Simulation summary

At the r²SCAN level, the GaPtBa(100) surface (P4/nmm) (d$_{slab}$ = 11.6 Å) shows a mean nearest-neighbour distance of 2.784 Å, a slab thickness between the outermost nuclei of 9.571 Å and a shortest interatomic distance of 2.480 Å. According to HSE06, ordered Mg$_{0.2}$Cd$_{0.8}$S (I-4m2) has a calculated maximum bandgap in the neighbourhood of the Fermi energy of 2.464 eV and a calculated energy separation between the highest filled and lowest empty states of 2.464 eV. At the r2SCAN+SOC level, BiPd$_3$Ca$_2$ (R-3m) (remark: doubtful: it includes the strain energy of another functional's geometry) shows an E$_{form}$ of -0.66 eV per atom. At the PBEsol level, Si$_5$C$_7$ (Pmm2) shows a DOS within ~0.4 eV of E$_F$ of 0.111 states/eV per atom. At the HISS level, the MgBaO$_2$(100) surface (P4/nmm) (d$_{slab}$ = 9.8 Å) shows an E$_{vac}$ − E$_{VBM}$ of 5.32 eV. At the HSE06+D3(BJ) level, a zinc substitutional on germanium in orthorhombic CuGeO$_3$ (Pmma) (1-in-8 replacement) (remark: not the ground state; doubtful: it includes the strain energy of another functional's geometry) shows a substitutional energy of 4.53 eV. According to TM, SrZrSbAsO8 (Cm) has a volume per atom of 15.1 A^3/atom. Experimentally, undoped MgGeO3 (Pbca) has an optical gap of 5.68 eV (polycrystal, 295 K, diffuse reflectance). According to HSE06, Ru substituting for Ge in ilmenite-type MgGeO3 (R-3) (25% Ru) has a calculated maximum bandgap in the neighbourhood of the Fermi energy of 1.935 eV, a calculated energy separation between the highest filled and lowest empty states of 1.935 eV, a M$_{tot}$ per cell of 2 μB and a maximum spin magnetic moment on a single atom of 1.615 μB. At the PET-OMat-S (machine-learned potential) level, GaRh$_2$Ta (P4/mmm) shows a K$_0$ of 209 GPa. According to r2SCAN+rVV10, the Ni$_5$Pt$_6$Si(010) surface (Cmmm) (d$_{slab}$ = 5.8 Å) has a workfunction of 5.27 eV. According to HSE06+D3, ordered Hf$_{0.75}$Ti$_{0.25}$Se$_2$ (P2/m) has a volume per atom of 24.7 A^3/atom. At the r2SCAN0 level, Pb4Ge2TeSe5 (C2/m) shows a calculated energy gap of 1.28 eV.